With HSE06 hybrid DFT, we obtain for 2H-AuAlO2 a calculated band gap of 1.78 eV.
Calculations on the cesium strontium lead iodide Cs2SrPbI6 in P4/mmm with HSEsol yield a calculated band gap of 2.32 eV.
With r2SCAN meta-GGA, we obtain for WSbO5F in Imma a calculated band gap of 2.69 eV.
Calculations on As2O5 in C2/c with HSE06 hybrid DFT yield a calculated band gap of 4.01 eV.
Calculations on the cesium indium chloride Cs3In6Cl in Pm-3m with r2SCAN meta-GGA yield a calculated band gap of 0.00 eV.
Calculations on the sodium palladium sulfide Na2PdS2 in Immm with HSEsol yield a calculated band gap of 1.61 eV.
Experimentally, AgAlTe2 (I-42d) has a band gap of 2.27 eV. Calculations on the silver aluminum telluride AgAlTe2 in I-42d with HSE06 hybrid DFT yield a calculated band gap of 2.09 eV.
With DD-RSH-CAM with spin-orbit coupling, we obtain for elpasolite Rb2NaAlF6 in Fm-3m a calculated band gap of 13.89 eV.
Calculations on V5W5Os6 intermetallic in P1 (treated as non-magnetic) with r2SCAN meta-GGA yield a calculated band gap of 0.00 eV.
Calculations on sulvanite-type Cu3NbTe4 with HSE06 hybrid DFT yield a calculated band gap of 1.65 eV.
Calculations on La4Ti3O9S3 in P4/nmm with r2SCANh yield a calculated band gap of 1.95 eV.
In the lab, Hg2GeTe4 (I-4) shows a band gap of 0.4 eV (polycrystal, Goldsmid-Sharp estimate from the measured Seebeck maximum). Calculations on Hg2GeTe4 in I-42m with r2SCAN+rVV10 yield a calculated band gap of 0.76 eV.